DFT results

tetragonal Ba2TiO4 [I4/mmm] was studied in r2SCAN+rVV10, where its energy of formation equals -3.35 eV per atom. As measured, Ba2TiO4 (P21/c) has a formation enthalpy of -2243 kJ/mol.